First-principles data

crystal	space group	case	functional	remark	heat of formation [eV/atom]	experiment
CaYPd$_4$Si$_2$P$_2$	Pmn2$_1$, No. 31	2:2 superlattice	r2SCAN	-	-1.0	-
VW$_3$	Immm, No. 71	-	SevenNet-0 (machine-learned potential)	-	-0.1	-
V$_5$Ru	Cmmm, No. 65	-	HSE06	-	-0.3	-
SnHgSe$_2$	-	sheet	r2SCAN+D3(BJ)	-	-0.1	-
δ′-niobium mononitride	P6$_3$/mmc, No. 194	-	r2SCAN	-	-1.3	NbN (phase not stated): formation enthalpy -236.4 kJ/mol (298.15 K)
Ni$_2$Cu	P$\bar{3}$m1, No. 164	-	SevenNet-l3i5 (machine-learned potential)	-	0.0	-
HfLi$_2$Au$_2$Hg	Cm, No. 8	-	rVV10	doubtful: it includes the strain energy of another functional's geometry	-0.3	-
TiMoCN	P$\bar{3}$m1, No. 164	-	PET-OMat-S (machine-learned potential)	-	-0.6	-
Mo$_2$B$_3$	Cmcm, No. 63	-	PBEsol	-	-0.4	-
YLuBiO$_2$	Cmme, No. 67	2:2 superlattice	PBEsol	-	-2.7	-
rock-salt tin(II) telluride	-	-	r2SCAN	-	-0.3	formation enthalpy -61.1 kJ/mol (cubic)
Pb2CdSnS4	P2/m	-	HSE06	doubtful: it includes the strain energy of another functional's geometry	-0.5	-
Ti2Cu3	P4/nmm	-	vdW-DF2	doubtful: it includes the strain energy of another functional's geometry	-0.1	formation enthalpy -46.8 kJ/mol (calorimetry)
ordered Hf$_{0.5}$Ti$_{0.5}$Pd$_3$	P4/mmm, No. 123	1:1 superlattice	r2SCAN	-	-0.8	-
CoSi$_2$ (cobalt disilicide)	I4/mcm, No. 140	-	PBEsol	-	-0.5	CoSi2 (Fm-3m): formation enthalpy -24.6 kcal/mol (298 K)
rock-salt indium(III) arsenide	Fm$\bar{3}$m, No. 225	-	SOGGA	-	-0.1	InAs (F-43m): formation enthalpy -58.6 kJ/mol, or -0.304 eV/atom (298 K)
Mn$_2$FeIr$_2$CoAlGa	P$\bar{4}$m2, No. 115	2:2 superlattice	PET-OMat-S (machine-learned potential)	-	-0.4	-
Ir3SiGe	P2/m	1 + 1 superlattice	r2SCAN	-	-0.4	-
UAs$_2$O$_6$	C2/m, No. 12	-	rVV10	-	-2.2	-
ordered Ta$_{0.5}$Nb$_{0.5}$Co$_2$	F$\bar{4}$3m, No. 216	1:1 superlattice	SevenNet-0 (machine-learned potential)	-	-0.2	-
SrMg$_2$InO	P4/mmm, No. 123	-	LAK	doubtful: it includes the strain energy of another functional's geometry	-1.0	-
Zr4CoPt	I422	-	vdW-DF2	doubtful: it includes the strain energy of another functional's geometry	-0.5	-
BaSrPb4	P2/m	1 + 1 superlattice	HSE06	-	-0.5	-
BaSb$_2$	P2$_1$/m, No. 11	-	MS-PBEl	doubtful: it includes the strain energy of another functional's geometry	-0.8	-
CoCu$_2$Al$_2$	Imm2, No. 44	-	PET-OMat-S (machine-learned potential)	-	-0.2	-
BaCo$_3$Pb$_2$	P6/mmm, No. 191	-	PBEsol	-	0.3	-
delta-AuSn	P6$_3$/mmc, No. 194	-	RPA@r2SCAN	-	-0.1	formation enthalpy -30.5 kJ/mol (at 273 K, by metal solution calorimetry)
Sr$_2$BiBr	R$\bar{3}$m, No. 166	-	r2SCAN	-	-1.6	-
antifluorite dimagnesium carbide	-	-	SevenNet-l3i5 (machine-learned potential)	-	0.1	-
Mo$_2$CoCu	Pmm2, No. 25	-	HSE06	doubtful: it includes the strain energy of another functional's geometry	0.4	-
Cs$_2$Al$_2$BiAsH$_2$	P3m1, No. 156	1:1 superlattice	HSE06	-	-0.4	-
Sr3Ca3SeTeS4	P1, triclinic	1/1 superlattice	r2SCAN	-	-2.3	-